Simulation summary

Compound & Symmetry & Functional & Elastic shear modulus [GPa] & Young's modulus E [GPa] & measured \\
\hline
In3MoO7 & P21 & r²SCAN+U & 71 & 186 & - \\
Cu2CdO4 & I41/a & r²SCAN+U+rVV10 & 57 & 152 & - \\
BiCuTe2 & P3m1 & r²SCAN & 22 & 58 & - \\
Y2W2O7 & I41/a & r²SCAN+U & 91 & 238 & - \\
ZrRu2Au & P4/mmm & r²SCAN & 116 & 297 & - \\
PdCrSbO6 & P42nm & r²SCAN+U & 90 & 238 & - \\
Cu2ZnSiSeS3 & Pc & r²SCAN & 37 & 96 & - \\
Ac2HgO2 & I4/mmm & r²SCAN & 20 & 53 & - \\
Ti3GeC2 & P63/mmc & r²SCAN & 139 & 334 & shear modulus 142 GPa (300 K, ultrasonic pulse echo), Young's modulus 343 GPa (312 MAX phase) \\
In3Te2 & R-3m & r²SCAN & 9 & 23 & - \\
Mg3N2 & Ia-3 & r²SCAN+rVV10 & 86 & 208 & - \\
Y2PdGe & Amm2 & r²SCAN & 40 & 103 & - \\